{"formula": "CdZnSe2", "sg": "R3m", "case": "+3% biaxial strain in the (0001) plane", "xc": "Stillinger-Weber (force field)", "remark": "without LO-TO splitting", "top zone-centre optical mode [cm^-1]": 306}
{"formula": "La-Ni-Sn compound LaNi₂Sn₂", "sg": "I4/mmm", "case": "under 4 GPa", "xc": "r2SCAN meta-GGA", "average volume per atom [Å^3/atom]": 20}
{"formula": "ordered Zn₀.₅Hg₀.₅Se₀.₅Te₀.₅", "sg": "Pmm2", "case": "(001)-plane biaxial strain: +3%", "xc": "DFT-LDA", "computed energy gap [eV]": 0.0}
{"formula": "HfVSi2", "sg": "R-3m", "xc": "PET-OMat-S (machine-learned potential)", "lowest zone-centre optic mode frequency (negative when imaginary) [cm^-1]": 173.6}
{"formula": "L10 PtZn", "sg": "P4/mmm", "case": "at 6 GPa", "xc": "GGA-PBE", "remark": "without LO-TO splitting", "top zone-centre optical mode [cm^-1]": 207}
{"formula": "LiAgTe", "sg": "F-43m", "xc": "GGA-PBEsol", "B0 [GPa]": 46}
{"formula": "ordered In₀.₂₅Ga₀.₅Al₀.₂₅As", "sg": "Pm", "xc": "HSE06@PBE", "computed direct band gap [eV]": 1.283}
{"formula": "Sr2Fe2OS2F2", "sg": "I4/mmm", "case": "no spin", "xc": "PW91", "computed energy gap [eV]": 0.0}
{"formula": "ZrPdTe₄ (zirconium palladium telluride)", "sg": "P3̄m1", "xc": "rev-vdW-DF2", "average volume per atom [Å^3/atom]": 28}
{"formula": "Sb₃AsSe₃", "sg": "R3m", "case": "+2.4% axial strain in the [11̄00] direction", "xc": "GW (G0W0 from PBE)", "computed direct band gap [eV]": 1.831}
{"formula": "HfAg5Sn2", "sg": "Pmm2", "case": "+2% biaxial strain in the (100) plane", "xc": "revTPSS", "density of states within about 0.2 eV of the Fermi energy [states/eV per atom]": 0.400}
{"formula": "Li₅AsO", "sg": "F4̄3m", "xc": "GGA-PBE", "direction-averaged hole mass mh (harmonic mean) [m_0]": 0.201}
{"formula": "ordered Sn₀.₇₅Ge₀.₂₅O₂", "sg": "I4̄2m", "case": "under 15 GPa", "xc": "GGA-PBEsol", "relative volume variation [%]": -6.686}
{"formula": "cubic perovskite PbSnO3", "sg": "Pm-3m", "xc": "vdW-DF-C09", "computed energy gap [eV]": 1.1, "experiment": "PbSnO3 (Fd-3m): band gap = 2.8 eV (powder, UV-vis diffuse reflectance)"}
{"formula": "ZnIn₂Se₄ (zinc indium selenide)", "sg": "Aem2", "case": "(001)-plane biaxial strain: +2.4%", "xc": "GGA-PBEsol", "lattice parameter along the a axis [Å]": 8.228, "cell length b [Å]": 8.235, "c-axis length [Å]": 11.19, "calculated density [g/cm³]": 5.352, "average distance from each atom to its closest neighbor [Å]": 2.530, "d_min(Se–first shell) [Å]": 2.460, "experiment": "unstrained ZnIn2Se4 (defect chalcopyrite, I-4): density = 5.44 g/cm³"}
{"formula": "Fe2STe", "sg": "P-6m2", "xc": "SevenNet-l3i5 (machine-learned potential)", "remark": "doubtful: it relaxed to a cell whose proportions differ from the given one's by over 8%; without LO-TO splitting", "top zone-centre optical mode [cm^-1]": 335}
{"formula": "V₂HfTa₂C₅ (vanadium hafnium tantalum carbide)", "sg": "Immm", "case": "(010)-plane biaxial strain: -0.8%", "xc": "r2SCAN meta-GGA", "remark": "doubtful: the k-mesh, or the interpolation on it, may be too coarse", "density of states within about 0.2 eV of the Fermi energy [states/eV per atom]": 0.357}
{"formula": "ordered GaP₀.₄As₀.₂Sb₀.₄", "sg": "Cm", "case": "-4.5% axial strain in the [001] direction", "xc": "SevenNet-0 (machine-learned potential)", "average volume per atom [Å^3/atom]": 24}
{"formula": "In3AlN4", "sg": "Pm", "case": "-1% uniaxial strain along [100]", "xc": "GGA-PBEsol", "computed energy gap [eV]": 0.4}
{"formula": "Sc₂InAl₃N₆ (scandium indium aluminum nitride)", "sg": "Cm", "case": "(001)-plane biaxial strain: -3%", "xc": "GGA-PBEsol", "me* [m_0]": 0.54}
{"formula": "Ga₂Al₄As₃Sb₃", "sg": "Cm", "case": "(100)-plane biaxial strain: +1.5%", "xc": "HSE06@PBE", "computed direct band gap [eV]": 0.970}
{"formula": "Li₂Pd₃SeO₈", "sg": "R3̄m", "case": "with the lattice vectors of Li₂Pd₃TeO₈", "xc": "r2SCAN+rVV10", "density of states within about 0.4 eV of the Fermi energy [states/eV per atom]": 0.383}
{"formula": "MoN (molybdenum nitride)", "sg": "P6₃/mmc", "xc": "DFT-LDA", "density of states within about 0.2 eV of the Fermi energy [states/eV per atom]": 0.373}
{"formula": "AgCu2Al2", "sg": "R3m", "xc": "DFT-LDA", "computed energy gap [eV]": 0.0}
{"formula": "Pt-Al compound Pt₂Al₃", "sg": "P3̄m1", "case": "under 5 GPa", "xc": "r2SCAN meta-GGA", "density of states within about 0.2 eV of the Fermi energy [states/eV per atom]": 0.160, "Tm [K]": 1879, "experiment": "Pt2Al3 (P-3m1) at ambient pressure: melting point = 1527 °C"}
{"formula": "ordered Ga₀.₂Al₀.₈P", "sg": "Imm2", "case": "-0.5% axial strain in the [010] direction", "xc": "GGA-PBE", "remark": "doubtful", "me* [m_0]": 0.34}
{"formula": "ordered MnSe₀.₇₅Te₀.₂₅", "sg": "Cm", "case": "with the lattice vectors of Zn₄Se₃Te", "xc": "GGA-PBEsol", "density of states within about 0.2 eV of the Fermi energy [states/eV per atom]": 0.736, "spin polarization near the Fermi level [%]": -50.99, "highest spin moment of any atom [μB]": 4.197}
{"formula": "Hf₄WC₅ (hafnium tungsten carbide)", "sg": "R3̄m", "xc": "MACE-MPA-0 (machine-learned potential)", "formation energy per atom [eV atom⁻¹]": -0.8}
{"formula": "hexagonal BaTiS3", "sg": "P63/mmc", "case": "at 4.5 GPa", "xc": "GGA-PBE", "lattice parameter along the a axis [Å]": 6.583, "c-axis length [Å]": 5.698, "calculated density [g/cm³]": 4.370, "average distance from each atom to its closest neighbor [Å]": 2.586, "d_min(S–first shell) [Å]": 2.409, "longest center-to-vertex distance in the S coordination polyhedron [Å]": 2.409, "experiment": "BaTiS3 (2H-BaNiO3 type, P63/mmc) at ambient pressure: a = 6.743, c = 5.832 Å"}
{"formula": "ZnCdAl", "sg": "P4mm", "case": "-1% uniaxial strain along [110]", "xc": "PBE+D3(BJ)", "average volume per atom [Å^3/atom]": 18}
{"formula": "Bi₂FeNiO₆ (bismuth iron nickel oxide)", "sg": "R3", "xc": "GGA-PBEsol", "lattice parameter along the a axis [Å]": 5.455, "c-axis length [Å]": 13.17, "calculated density [g/cm³]": 9.226, "average distance from each atom to its closest neighbor [Å]": 2.005, "d_min(Ni–first shell) [Å]": 1.981, "longest center-to-vertex distance in the Ni coordination polyhedron [Å]": 2.054}
{"formula": "ZrSi₄C₃Ge₂", "sg": "P3m1", "xc": "rVV10", "average volume per atom [Å^3/atom]": 15}